Crystal, Space group, Theory, Elastic tensor component C33 [GPa], Elastic tensor component C44 [GPa], Elastic tensor component C66 [GPa], experiment
CaMgSiO4 olivine, -, HSE06, 228, 61.8, 52.4, -
orthorhombic perovskite NaMnF3, -, r²SCAN, 95.8, 21.5, 27.8, -
fluorite-type PbF2, -, BEEF-vdW, 96.3, 19.1, 19.1, "C44 = 24.54 GPa (cubic, single crystal, 300 K)"
B2 YMg, Pm-3m, revTPSS, 56.2, 42.0, 42.0, C44 = 39 GPa
orthorhombic SmAlO3, -, revTPSS, 389, 143, 132, -
SrGeO3, Pm-3m, PBEsol, 317, 148, 148, -
Ta4AlC3, P6_3/mmc, BLYP, 342, 151, 134, -
sylvanite AgAuTe4, -, MS2, 88.2, 18.2, 32.8, -
Cr3Si-type V3Ge, -, optB86b-vdW, 250, 49.4, 49.4, C44 = 72.3 GPa (4.2 K)
hP12-WB2, P6_3/mmc, PBE+D3, 710, 243, 234, -
spinel Sn3N4, Fd-3m, HSE06+D3, 310, 150, 150, -
pyrochlore Y2Ti2O7, -, r2SCANh, 374, 109, 109, "C44 = 97.2 GPa (at room temperature, by resonant ultrasound spectroscopy, on a single crystal)"
CsCl-type TlBr, Pm-3m, SCAN, 45.5, 8.6, 8.6, "C44 = 7.56 GPa (cubic, single crystal, 293 K)"
wurtzite CdS, P63mc, r2SCAN+D4, 93.8, 14.4, 15.7, "C33 = 93.8 GPa (hexagonal, class 6mm), C44 = 15 GPa (wurtzite, 300 K), C66 = 16.05 GPa (hexagonal, single crystal)"
CaB3O3(OH)5·4H2O, P2_1/c, r2SCAN+rVV10, 57.0, 22.8, 14.2, -
CaFeSi2O6, C2/c, PBE+U, 232, 60.6, 15.6, -